Computed values

Crystal & Symmetry & System & Theory & Remark & Result & expt. \\
\hline
CrV$_{2}$Ti & Immm & - & hybrid DFT (HSE06) & - & lowest optical phonon frequency at Γ (imaginary shown as negative) 184.5 cm⁻¹ & - \\
In$_{2}$Co & Fm$\bar{3}$m & on the lattice of PdIn2 & LDA+SOC & - & computed band gap 0.0 eV & - \\
Ga$_{2}$Au$_{2}$Pd$_{3}$ & C2/m & -3% uniaxial strain along [001] & hybrid DFT (HSE06) & doubtful: the cells may differ in a second way, such as a distortion that only some of them made, so their differences needn't come from the stated change & cell volume per atom 16 Å^3/atom & - \\
Hg$_{6}$S$_{5}$Te & R3 & - & Stillinger-Weber (force field) & - & K$_{0}$ 63 GPa & - \\
SnMn$_{2}$V & P4/mmm & - & SevenNet-0 (machine-learned potential) & without LO-TO splitting & highest Γ-point phonon frequency 247 cm⁻¹ & - \\
C$_{3}$H$_{5}$N$_{9}$ & P$\bar{1}$ & at 4.5 GPa & rVV10 & - & cell volume per atom 8 Å^3/atom & C3H5N9 (P-1) at ambient pressure: volume 9.92 Å³/atom (150 K, diffraction) \\
ScSb$_{3}$Se$_{4}$Te$_{2}$ & Cm & - & r2SCAN+D3(BJ) & doubtful: it includes the strain energy of another functional's geometry & heat of formation -0.6 eV atom⁻¹ & - \\
PtFe$_{2}$ & P$\bar{3}$m1 & at 20 GPa & DFT (r2SCAN) & - & cell volume per atom 12 Å^3/atom & - \\
In$_{3}$YLa$_{2}$Se$_{6}$ & C2/m & - & optB88-vdW & - & m$_{e}$* 0.75 m0 & - \\
antiperovskite Co$_{3}$FeN & - & +2.4% uniaxial strain along [110] & DFT (LDA) & - & electronic density of states near the Fermi level (within about 0.2 eV) 0.878 states/eV per atom; spin polarization near the Fermi level -63.23 %; largest local spin magnetic moment μ$_{spin}$ 2.928 μB; magnetocrystalline anisotropy energy (MAE, easy axis positive) 0.010 meV atom⁻¹; MAE density (easy axis if positive) 0.161 MJ/m³; orbital part of the moment on the most strongly magnetic element 0.108 μB & - \\
GaAl5P5As & P3m1 & -1.2% biaxial strain in the (0001) plane & DFT (r2SCAN) & - & m$_{e}$* 0.33 m0 & - \\
BiNaKFr & P$\bar{3}$m1 & - & PET-MAD-S 1.6 (machine-learned potential) & - & shear modulus (VRH average) 8.61 GPa; Young's modulus (Voigt–Reuss–Hill average) 20.31 GPa; elastic constant C$_{11}$ 24.73 GPa; elastic constant C$_{12}$ 6.43 GPa; elastic constant C$_{13}$ 1.61 GPa; elastic constant C$_{33}$ 26.23 GPa & - \\
Ta$_{2}$Nb$_{4}$As$_{3}$Bi$_{3}$ & Cm & +3% biaxial strain in the (100) plane & DFT (r2SCAN) & - & cell volume per atom 21 Å^3/atom & - \\
Zr$_{2}$Hf$_{2}$C$_{2}$SeS & P$\bar{6}$m2 & P-6m2 order with 37% unlike pairs & hybrid DFT (HSE06) & - & computed band gap 0.0 eV & - \\
PdZr$_{3}$Hf$_{3}$Sb$_{2}$ & P$\bar{6}$2m & - & mBEEF & doubtful: it includes the strain energy of another functional's geometry & heat of formation -0.7 eV atom⁻¹ & - \\
C$_{28}$H$_{24}$N$_{2}$O$_{4}$S$_{4}$ & P$\bar{1}$ & - & HSEsol & doubtful & m$_{e}$* 2.09 m0 & - \\
NbC & P6$_{3}$/mmc & - & TPSS & doubtful: it includes the strain energy of another functional's geometry & relative energy (rocksalt phase = 0) 16.84 meV atom⁻¹ & - \\
BaAg2AlSe4 & I222 & - & DFT (r2SCAN) & - & cell volume per atom 26 Å^3/atom & - \\
TlTaO4 & P2/c & - & vdW-DF3-opt2 & - & cell volume per atom 13 Å^3/atom & - \\
C$_{6}$H$_{9}$BrN$_{2}$Se$_{2}$ & C2/c & - & HSE06+D3 & - & mean distance between the selenium site and the 2 closest atoms 1.884 angstrom & - \\
GaCl$_{3}$ & P$\bar{1}$ & at 8 GPa & r2SCAN+D3(BJ) & - & onset energy of strong light absorption (abs. coeff. 10/μm) 4.965 eV; power reflection coefficient at 589 nm 12.04 %; real part of the complex refractive index at 589 nm 2.062; 589 nm extinction coefficient 0.000; real part of the complex refractive index at 193 nm 2.394; 193 nm extinction coefficient 0.483 & - \\
Cu$_{5}$NiPt$_{4}$ & P4/mmm & -1% biaxial strain in the (001) plane & DFT (PBEsol) & - & total magnetic moment per atom 0.0 μB/atom & - \\
Sr2AgBi & Fm-3m & - & DFT (r2SCAN) & - & lattice constant a 8.024 angstrom; density ρ 6.326 g/cm³; average nearest-neighbor distance ⟨d$_{NN}$⟩ 3.475 angstrom & - \\
GaAl$_{5}$N$_{5}$As & P1 & - & DFT (PBEsol) & - & direction-averaged hole mass m$_{h}$ (harmonic mean) 0.726 m0; shear modulus (VRH average) 89.10 GPa; Young's modulus (Voigt–Reuss–Hill average) 225.5 GPa; Hill-averaged Poisson ratio 0.266; hardness (Vickers, empirical estimate) 13.45 GPa & - \\
CaPb2S3 & P-3m1 & - & SevenNet-0 (machine-learned potential) & - & elastic constant C$_{44}$ 35.48 GPa; Hill-averaged Poisson ratio 0.285; longitudinal sound speed in the polycrystalline material 3.846 km/s; polycrystalline shear wave velocity 2.109 km/s; Debye temperature derived from elastic moduli 236.5 K & - \\
CsNa2SbSe4 & I-42m & - & DFT (PBEsol) & - & K$_{0}$ 18 GPa & - \\
Ti6In2N & P-3m1 & - & DFT (r2SCAN) & - & lattice constant a 5.932 angstrom; lattice parameter c 4.792 angstrom; density ρ 6.035 g/cm³; average nearest-neighbor distance ⟨d$_{NN}$⟩ 2.274 angstrom & - \\
CoCu3 & Pm-3m & - & DFT (r2SCAN) & - & electronic density of states near the Fermi level (within about 0.2 eV) 0.429 states/eV per atom; average electron speed at the Fermi level 5.102 10⁵ m/s; spin polarization near the Fermi level -40.97 %; shear modulus (VRH average) 63.07 GPa; Young's modulus (Voigt–Reuss–Hill average) 167.3 GPa; elastic constant C$_{11}$ 207.8 GPa & - \\
CoFeSi & P6$_{3}$/mmc & - & LDA (VWN) & - & computed band gap 0.0 eV & - \\
PbCu$_{2}$SeS$_{2}$ & Cc & - & DFT (r2SCAN) & - & computed band gap 0.0 eV & - \\
NiSc$_{5}$Mg$_{4}$ & P4/mmm & - & MACE-MPA-0 (machine-learned potential) & - & elastic constant C$_{44}$ 45.77 GPa; Hill-averaged Poisson ratio 0.292; longitudinal sound speed in the polycrystalline material 5.482 km/s; polycrystalline shear wave velocity 2.971 km/s; Debye temperature derived from elastic moduli 351.4 K & - \\
CoFeTaTi & F$\bar{4}$3m & -1% biaxial strain in the (001) plane & DFT (LDA) & doubtful & magnetocrystalline anisotropy energy (MAE, easy axis positive) -0.029 meV atom⁻¹; MAE density (easy axis if positive) -0.364 MJ/m³; orbital part of the moment on the most strongly magnetic element 0.041 μB; total energy per atom referenced to zero strain 1.378 meV atom⁻¹; mean biaxial stress (tension positive) -1.255 GPa & - \\